According to PBEsol, Al4ScY in Pmma, #51 has an average DOS within approximately ±0.4 eV of the Fermi level of 0.560 states/eV per atom.

According to HSE06, Cs2F6NNa in Fm-3m, #225 (at 6 gigapascals) has a calculated bandgap energy of 4.28 eV.

At the optPBE-vdW level, PdGeS in Pca21 (+0.75% biaxial strain in the (010) plane) shows a R at 589 nm of 56.54 %, an optical constant n at 589 nm of 4.276, a k at 589 nm of 3.394, an optical constant n at 193 nm of 1.401 and a k at 193 nm of 1.518.

According to GW (G₀W₀@r2SCAN), Cu2Se5Sr2Zr in C2/m, #12 (+3% uniaxial deformation along [010], cell otherwise fixed) has a calculated lowest direct band-gap energy E_dir of 0.835 eV.

According to r²SCAN, Ca3SiO in Imma (+1% uniaxial strain along [010]) has a calculated lowest direct band-gap energy E_dir of 0.285 eV. In experiments on unstrained Ca3SiO (Imma), the band gap is 0.87 eV (powder, diffuse reflectance).

According to BLYP, AlHf7N2 in Fm-3m, #225 has an average DOS within approximately ±0.2 eV of the Fermi level of 0.884 states/eV per atom.

According to PBEsol, CoIrRu6 in Pm-3, #200 has an average DOS within approximately ±0.2 eV of the Fermi level of 1.188 states/eV per atom, a DOS spin polarization near EF of -11.93 % and a maximum site-projected spin moment of 1.050 μB.

According to PBEsol, NiO4Zn2 in Imma, #74 (-2.25% (010) biaxial strain) has an average volume per atom of 9.8 Å³/atom.